- Pt₂Pd₃, (100)-cut slab, roughly 8 Å in thickness, a {211} face of the cubic parent, outermost palladium substituted with ruthenium: PBE work function 4.93 eV
- TiSiN2O [Cc], (010) surface, 8.7 Å film: r2SCAN (remark: doubtful: it includes the strain energy of another functional's geometry) γ_surf 1.66 J/m2
- hexagonal CsLiSO₄ [P6₃, #173], neutral native O interstitial, 28-site supercell, all Δμ = 0 relative to the elemental phases: LDA (remark: doubtful: it includes the strain energy of another functional's geometry) ΔEf 1.14 eV
- AuCuSn2 [P-6m2]: PBE a 4.310 Å, c 10.70 Å
- WC-type ZrTe, Ti replacing Zr, doped with 12.5% titanium: PBEsol density of states within about 0.4 eV of the Fermi energy 0.341 states/eV per atom
- Ta₂C, (101̄0)-cut slab, roughly 8 Å in thickness, outermost Ta sites occupied by Nb: PBE work function 3.28 eV
- hexagonal FePd [P6₃/mmc, #194]: LDA density of states within about 0.4 eV of the Fermi energy 0.909 states/eV per atom, spin polarisation near the Fermi level -59.67 %, max. atomic spin moment ms 2.861 μB [lab value: FePd (CuAu type, P4/mmm): ordered moment 2.9 μB (for Fe, ordered state)]
- CsBaSb4 [Pm]: LDA density of states within about 0.4 eV of the Fermi energy 0.355 states/eV per atom
- rhombohedral Mg₂SnSiO₆ [R3, #146], In replacing Si, 1/4 substitution: r2SCAN total spin moment ms of the cell 1 μB, max. atomic spin moment ms 0.073 μB
- matlockite-type BaFCl [P4/nmm, #129], (100) slab, 10.9 Å thin film: r2SCAN valence band maximum below the vacuum level 6.32 eV
- orthorhombic Ga₂AlAs₂Sb [Pmn2₁, #31], (100) slab, 8.2 Å thin film: HSE06@PBE valence band maximum below the vacuum level 5.26 eV
- trigonal CaGaGeH [P3m1, #156], (112̄0) slab, 10.4 Å thin film: LAK electron affinity (EA) 3.63 eV
- B2 MgLi [Pm3̄m, #221], (110) slab, 19.4 Å thin film: PBE (remark: doubtful: it includes the strain energy of another functional's geometry) γ_surf 0.68 J/m2
- alpha-WO₃ [P4/nmm, #129], -1% biaxial strain in the (001) plane: PBEsol a 5.284 Å, c 3.957 Å [lab value: unstrained WO3 (P4/nmm): a = 5.303, c = 3.935 Å (diffraction)]
- orthorhombic SnSiO₄ [Cmmm, #65], (010) slab, 12.9 Å thin film: HSE06@PBE valence band maximum below the vacuum level 8.60 eV
- TiPdSi2 [Pmn21]: PET-MAD-S 1.6 (machine-learned potential) incompressibility 139 GPa
- orthorhombic TiCoCu₂ [Pmmm, #47]: MACE-MPA-0 (machine-learned potential) formation energy 0.00 eV atom⁻¹
- SnO2 [P3121]: r2SCAN atomic volume 16.7 Å^3/atom [lab value: SnO2 (P42/mnm): volume 11.91 Å³/atom (diffraction)]
- W2MoS8O [Cmmm]: PET-OMAD-S (machine-learned potential) GH 39.15 GPa, Hill-averaged Young's modulus 100.7 GPa, highest Γ-point phonon frequency of the simulation cell 518.5 cm^-1, ν_VRH 0.287, isotropic aggregate VP 5.766 km s⁻¹, polycrystalline transverse sound velocity 3.153 km s⁻¹
- tetragonal RuCoAl₂ [P4/mmm, #123], (110) slab, 4.1 Å thin film: PW91 density of states within about 0.2 eV of the Fermi energy 1.388 states/eV per atom
- tetragonal NbWCr₂N₂ [P4/nmm, #129], (100) slab, 4.5 Å thin film: PBE (remark: doubtful) density of states within about 0.2 eV of the Fermi energy 1.081 states/eV per atom
- orthorhombic Ta₂NbGe₆ [C222, #21], (001) slab, 20.4 Å thin film: r2SCAN density of states within about 0.2 eV of the Fermi energy 0.538 states/eV per atom
- orthorhombic Na₂MnCl₄ [Pbam, #55], (010) slab, 11.7 Å thin film: revPBE max. atomic spin moment ms 4.521 μB
- orthorhombic Ca₂Ge, (010) slab, 7.2 Å thin film: PBEsol γ_surf 0.86 J/m2